HSE06 hybrid DFT predicts that PrN (Fm-3m) has a calculated band gap of 0.00 eV. In experiments on PrN (Fm-3m), the smallest direct gap is 1.03 eV (optical absorption edge).